{"formula": "LiYW2O8", "sg": "P2/c", "case": "neutral O vacancy (site 4 of 4), 48-atom cell", "xc": "PBE0", "computed largest energy gap near the Fermi level [eV]": 3.168, "computed gap between the highest occupied and lowest unoccupied levels [eV]": 2.697}
{"formula": "SrCaGa4O8", "sg": "Imm2", "xc": "DD-RSH-CAM", "computed largest energy gap near the Fermi level [eV]": 6.691, "computed gap between the highest occupied and lowest unoccupied levels [eV]": 6.691}
{"formula": "ordered PtS0.5Se1.5", "case": "neutral platinum vacancy (V_Pt) (next to 2 S and 4 Se) in a sheet, 24-atom cell", "xc": "HSE", "computed largest energy gap near the Fermi level [eV]": 0.983, "computed gap between the highest occupied and lowest unoccupied levels [eV]": 0.983}
{"formula": "SrWO4", "sg": "C2/c", "case": "Ag substituting for W, 1 in 4", "xc": "RS-DDH", "computed largest energy gap near the Fermi level [eV]": 3.768, "computed gap between the highest occupied and lowest unoccupied levels [eV]": 3.768, "total magnetization of the cell [Bohr magnetons]": 3, "highest spin magnetic moment among all atomic sites [Bohr magnetons]": 0.804}
{"formula": "Ga3PSb2", "sg": "Pmm2, no. 25", "case": "arsenic substitutional on antimony (As_Sb) (site 3 of 3), 1 in 8", "xc": "r²SCAN", "computed largest energy gap near the Fermi level [eV]": 0.283, "computed gap between the highest occupied and lowest unoccupied levels [eV]": 0.283}
{"formula": "ZnSnSiO5", "sg": "Amm2", "case": "neutral Zn-on-Sn antisite, 48-atom cell", "xc": "WC", "computed largest energy gap near the Fermi level [eV]": 1.473, "computed gap between the highest occupied and lowest unoccupied levels [eV]": 0.000}
{"formula": "Zn3S2Te", "sg": "Cc", "xc": "LDA", "computed largest energy gap near the Fermi level [eV]": 1.339, "computed gap between the highest occupied and lowest unoccupied levels [eV]": 1.339}
{"formula": "Rb2SeF4Br2", "sg": "I4/mmm", "xc": "HSE", "computed largest energy gap near the Fermi level [eV]": 2.791, "computed gap between the highest occupied and lowest unoccupied levels [eV]": 2.791}
{"formula": "WSSe", "sg": "Pnnm, no. 58", "case": "neutral tungsten vacancy (V_W), 24-atom cell", "experiment": "WSSe (P3m1): optical gap = 1.84 eV (film, 1 layer, photoluminescence band centre)", "xc": "HSE06+D3(BJ)", "computed largest energy gap near the Fermi level [eV]": 0.256, "computed gap between the highest occupied and lowest unoccupied levels [eV]": 0.256}
{"formula": "ScYRb2Se4", "sg": "P2/m, no. 10", "case": "lutetium substitutional on scandium (Lu_Sc), 1 in 4", "xc": "HSE", "computed largest energy gap near the Fermi level [eV]": 2.611, "computed gap between the highest occupied and lowest unoccupied levels [eV]": 2.611}
{"formula": "V2Bi4O11", "sg": "P-1, no. 2", "case": "neutral oxygen self-interstitial (O_i), 34-atom cell", "xc": "SG4", "computed largest energy gap near the Fermi level [eV]": 2.082, "computed gap between the highest occupied and lowest unoccupied levels [eV]": 2.082}
{"formula": "davemaoite (calcium metasilicate)", "sg": "Pm-3m, no. 221", "case": "lead substitutional on calcium (Pb_Ca), 7.14% Pb", "xc": "HSE", "computed largest energy gap near the Fermi level [eV]": 5.662, "computed gap between the highest occupied and lowest unoccupied levels [eV]": 5.662}
{"formula": "SnTl2MgTe4", "sg": "I-42m, no. 121", "case": "antimony substitutional on tin (Sb_Sn), 1 in 4", "xc": "DD-r²SCANH", "remark": "doubtful", "computed largest energy gap near the Fermi level [eV]": 0.355, "computed gap between the highest occupied and lowest unoccupied levels [eV]": 0.355}
{"formula": "ordered InTe0.5Se0.25S0.25", "sg": "R3m, no. 160", "xc": "r²SCAN+D4", "computed largest energy gap near the Fermi level [eV]": 0.618, "computed gap between the highest occupied and lowest unoccupied levels [eV]": 0.618}
{"formula": "bismuth indate (BiInO3)", "sg": "Pnma, no. 62", "case": "cadmium substitutional on bismuth (Cd_Bi), 1 in 8", "xc": "r²SCAN+D3(BJ)-ATM", "computed largest energy gap near the Fermi level [eV]": 2.886, "computed gap between the highest occupied and lowest unoccupied levels [eV]": 0.000}
{"formula": "thortveitite (scandium disilicate)", "sg": "C2/m, no. 12", "case": "nickel substitutional on scandium (Ni_Sc), 1 in 6", "xc": "N12", "computed largest energy gap near the Fermi level [eV]": 2.488, "computed gap between the highest occupied and lowest unoccupied levels [eV]": 0.457}
{"formula": "AgScNa2F6", "sg": "R3, no. 146", "case": "neutral antisite silver on the sodium sublattice (Ag_Na) (site 1 of 2), 30-atom cell", "xc": "DD-RSH-CAM", "computed largest energy gap near the Fermi level [eV]": 8.512, "computed gap between the highest occupied and lowest unoccupied levels [eV]": 8.512}
{"formula": "Bi5SbSe2Te7", "sg": "P1, no. 1", "case": "bromine substitutional on selenium (Br_Se) (next to 6 Bi), 1 in 4", "xc": "r²SCAN+D3(BJ)", "computed largest energy gap near the Fermi level [eV]": 0.318, "computed gap between the highest occupied and lowest unoccupied levels [eV]": 0.000}
{"formula": "CuAsSe2", "sg": "Pnma, no. 62", "xc": "r²SCAN+D3(BJ)", "computed largest energy gap near the Fermi level [eV]": 0.336, "computed gap between the highest occupied and lowest unoccupied levels [eV]": 0.336}
{"formula": "MnSb4Se7", "sg": "C2/m", "case": "neutral Cu interstitial, 36-atom cell", "xc": "r²SCAN+rVV10", "remark": "not the ground state; doubtful: the moment doesn't fit the electron count, so bands are partly filled on this k-mesh", "computed largest energy gap near the Fermi level [eV]": 0.391, "computed gap between the highest occupied and lowest unoccupied levels [eV]": 0.000}
{"formula": "SrSc2TiO6", "sg": "Pmn21", "case": "K substituting for Sr, 1 in 4", "xc": "HSE", "computed largest energy gap near the Fermi level [eV]": 2.780, "computed gap between the highest occupied and lowest unoccupied levels [eV]": 2.031, "total magnetization of the cell [Bohr magnetons]": 1, "highest spin magnetic moment among all atomic sites [Bohr magnetons]": 0.746}
{"formula": "Co3Si7", "sg": "Im-3m, no. 229", "case": "germanium substitutional on silicon (Ge_Si) (4-fold site), 1 in 28", "xc": "r²SCAN0", "remark": "doubtful", "computed largest energy gap near the Fermi level [eV]": 1.208, "computed gap between the highest occupied and lowest unoccupied levels [eV]": 1.208}
{"formula": "ordered Mg0.25Cd0.25Zn0.5O", "sg": "P2/m, no. 10", "case": "neutral magnesium vacancy (V_Mg), 32-atom cell", "xc": "GGA-PBEsol", "computed largest energy gap near the Fermi level [eV]": 0.928, "computed gap between the highest occupied and lowest unoccupied levels [eV]": 0.000}
{"formula": "HfAuIn", "sg": "F-43m", "case": "Ag substituting for Au, 1 in 16", "xc": "HISS", "computed largest energy gap near the Fermi level [eV]": 0.557, "computed gap between the highest occupied and lowest unoccupied levels [eV]": 0.557}